Simulation summary

tetragonal Ca2RbCsAsSb [P4mm, #99] was studied in AFQMC, where its cohesive energy equals 2.768 eV atom⁻¹. Within DFT (PBEsol), tetragonal TlRb3Cl4 [I4/mmm, #139] (ε_biax = +1.5% in the (100) plane) is found to have an average volume per atom of 35 Å3/atom. rhombohedral GaIn3Te4 [R3m, #160] was studied in rVV10, where its VRH shear modulus G equals 12.73 GPa, its Young's modulus (Voigt–Reuss–Hill average) equals 32.55 GPa, its C11 equals 51.89 GPa, its C12 equals 16.84 GPa, its C13 equals 13.53 GPa and its C33 equals 34.00 GPa. Measurements on Ga2ZnSe4 (I-42m) find a band gap of 2.44 eV (defective stannite, single crystal, 0 K, temperature-dependent optical absorption). Within HSE06 hybrid DFT, defect stannite Ga2ZnSe4 is found to have a calculated bandgap energy of 2.1 eV. Within DFT (PBEsol), monoclinic BeCsBrCl2 [Cc, #9] (ε_[100] = -1.2%, uniaxial) is found to have a calculated minimum direct band gap of 5.139 eV. Within HSE06 hybrid DFT, Ca4AsSbO [I4mm] (-0.8% biaxial strain in the (100) plane) is found to have a unit-cell parameter c of 16.03 angstrom, a volumetric mass density of 3.671 g/cm³, a nearest-neighbor distance averaged over all atoms of 2.612 angstrom, a shortest Sb–X distance (X in the first shell) of 3.159 angstrom, a maximum first-shell bond length around antimony of 3.314 angstrom and a strain perpendicular to the (100) plane of 0.386 %. When GaCuO2 (rhombohedral delafossite, R-3m) is measured, the highest zone-centre phonon is 729 cm⁻¹ (Raman spectroscopy). 2H delafossite GaCuO2 was studied in r2SCAN meta-GGA (remark: without LO-TO splitting), where its highest-frequency Γ mode without LO–TO splitting equals 770 cm-1. Within optB88-vdW, monoclinic Sn2HfS5Se [Cm, #8] (ε_[001] = -3%, uniaxial) is found to have a strain energy of 2.674 meV per atom and a tension-positive uniaxial stress of -1.296 GPa.